Computed values

Q: What does DFT (LDA) give for SrCaO2 in I41/amd (remark: doubtful: it includes the strain energy of another functional's geometry)?
A: The energy difference ΔE with respect to the R-3m phase is 7.44 meV/atom.

Q: What does r²SCAN+D3(BJ)-ATM give for NbTe2Br2 in P-1, #2?
A: The ΔH_f is -0.79 eV/atom.

Task: estimate the mBEEF result for LiSn2I5 in C2, #5 (uniaxial [100] strain of +1%).
Answer: longitudinal stress in uniaxial tension (+) or compression (−) 0.161 GPa

Task: estimate the EV93 result for Ga4C3 in R-3m, #166 (-0.8% (0001) biaxial strain).
Answer: theoretical minimum vertical band gap 1.337 eV

Q: What does DFT-PBEsol give for Cu2SiSe3 in Imm2, #44 (P = 2 GPa)?
A: The DOS within ~0.2 eV of E_F is 0.100 states/eV per atom.

Q: What does DFT-HSE06 give for ScRh2NiB in P4/mmm, #123 (+1.5% (110) biaxial strain)?
A: The theoretical band gap E_g is 0.00 eV.

Task: estimate the DFT-r2SCAN result for Cs2AgCl7 in I4/mmm.
Answer: ΔH_f -1.18 eV/atom

Q: What does DFT-r2SCAN give for Y2O2Se in P-3m1, #164?
A: The cell length a is 3.832 Å, the unit-cell edge length c is 6.804 Å, the D_calc is 5.541 g/cm^3 and the ⟨d_NN⟩ is 2.413 Å.

Q: What does r²SCANh give for Hf3SnO8 in P-43m, #215?
A: The theoretical minimum vertical band gap is 5.663 eV.

Task: estimate the rigid-ion Morse (force field) result for Ba2SrZn3O6 in C2, #5.
Answer: shear modulus (VRH average) 28.91 GPa, Young's modulus E in the Hill approximation 77.12 GPa, highest Gamma-point phonon wavenumber of the calculated cell 726.6 cm⁻¹, BaZnO2–SrZnO2 mixing energy (P3121 endmembers as reference) -0.845 meV/atom, Poisson's ratio ν_H in the Hill approximation 0.334 and longitudinal sound velocity v_l (polycrystalline) 4.585 km s⁻¹

Q: What does DFT-r2SCAN give for Y4Al3GaO12 in P-1?
A: The lowest q = 0 optical phonon frequency ν_opt (minus sign if imaginary) is 126.6 cm⁻¹.

Q: What does DFT-r2SCAN give for Ir3Au in R-3m?
A: The DOS within ~0.2 eV of E_F is 0.872 states/eV per atom, the ⟨v_F⟩ is 5.495 10⁵ m/s, the shear modulus (VRH average) is 122.7 GPa, the Young's modulus E in the Hill approximation is 323.2 GPa, the elastic modulus C11 is 548.7 GPa and the elastic modulus C12 is 200.7 GPa.

Task: estimate the DFT-r2SCAN result for Cu2HgGeS2Te2 in Fmm2, #42 (in the Cu2HgSnS2Te2 lattice).
Answer: ⟨d_NN⟩ 2.467 Å and mean Ge-site bond distance (CN = 4) 2.477 Å

Task: estimate the HISS result for BaAg2SnS4 in I222.
Answer: theoretical band gap E_g 1.90 eV
Experiment gives BaAg2SnS4 (I222) a band gap of 1.77 eV (powder, UV-Vis-NIR diffuse reflectance).

Task: estimate the DFT-HSE06 result for BaPdCuGa in R3m.
Answer: DOS within ~0.2 eV of E_F 0.542 states/eV per atom, ⟨v_F⟩ 5.942 10⁵ m/s, shear modulus (VRH average) 19.26 GPa, Young's modulus E in the Hill approximation 51.54 GPa, elastic modulus C11 107.6 GPa and elastic modulus C12 52.33 GPa

Q: What does PET-OMat-S (machine-learned potential) give for ordered Hf0.75Zr1.25S in Cm, #8?
A: The shear modulus (VRH average) is 60.46 GPa, the Young's modulus E in the Hill approximation is 156.3 GPa, the highest Gamma-point phonon wavenumber of the calculated cell is 357.3 cm⁻¹, the Zr2S–Hf2S mixing energy (P-3m1 endmembers as reference) is -0.110 meV/atom, the Poisson's ratio ν_H in the Hill approximation is 0.293 and the longitudinal sound velocity v_l (polycrystalline) is 5.155 km s⁻¹.

Q: What does DFT-PBEsol give for ScAgCuIn in F-43m (-2% biaxial strain in the (001) plane)?
A: The lowest q = 0 optical phonon frequency ν_opt (minus sign if imaginary) is 106.6 cm⁻¹.

Q: What does vdW-DF2 give for Mg3BN3 in P6_3/mmc, #194 (+0.5% (11-20) biaxial strain)?
A: The total energy per atom referenced to zero strain is 0.344 meV/atom and the average in-plane stress (tensile positive) is 0.949 GPa.

Q: What does PET-OMAD-S (machine-learned potential) give for AuPbAs in P3m1, #156 (remark: without LO-TO splitting)?
A: The ω_max(Γ) is 160 cm⁻¹.

Q: What does HSE06+D3(BJ) give for ZrTe2 in R-3m, #166?
A: The mean atomic volume is 28.3 Å³ per atom.

Task: estimate the DFT-PBEsol result for Cd2PtAg in Pmmm, #47.
Answer: room-temperature resistivity 5.9 μΩ cm

Q: What does DFT (LDA) give for Hf2Rh in P-3m1, #164?
A: The DOS within ~0.2 eV of E_F is 1.355 states/eV per atom.

Q: What does DFT-HSE06 give for MgYScNi2 in I-4m2, #119 (in the MgYScPt2 lattice)?
A: The theoretical band gap E_g is 0.00 eV.

Q: What does MACE-MPA-0 (machine-learned potential) give for CaNiRuGe2 in I-4m2, #119?
A: The mean atomic volume is 17.6 Å³ per atom.

Q: What does DFT-r2SCAN give for Rb2OsO2F4 in C2/m, #12 (sheared by +2.25% between the [010] and [100] axes)?
A: The theoretical band gap E_g is 1.65 eV.

Q: What does LAK give for Ba2AuTlO4 in P4/mmm, #123 (remark: doubtful: it includes the strain energy of another functional's geometry)?
A: The ΔH_f is -1.78 eV/atom.

Q: What does DFT-r2SCAN give for Ru3Ir in P6_3/mmc, #194?
A: The room-temperature resistivity is 7.4 μΩ cm.

Task: estimate the GFN1-xTB (tight binding) result for SnGe3Si8 in P3m1, #156 (remark: doubtful: the gap is so narrow that the bands may be crossed or inverted).
Answer: theoretical minimum vertical band gap 0.743 eV

Q: What does DFT (LDA) give for AgNi2Sn in P4/mmm, #123?
A: The DOS within ~0.2 eV of E_F is 0.613 states/eV per atom and the ⟨v_F⟩ is 3.852 10⁵ m/s.

Task: estimate the rev-vdW-DF2 result for AuGaTe2 in P1, #1.
Answer: mean atomic volume 28.7 Å³ per atom

Q: What does DFT-r2SCAN give for Nb4V3WAl4 in P2/m?
A: The ΔH_f is -0.23 eV/atom.

Q: What does r²SCAN+rVV10 give for Hf3Si3N8 in R-3m, #166?
A: The ΔH_f is -1.27 eV/atom.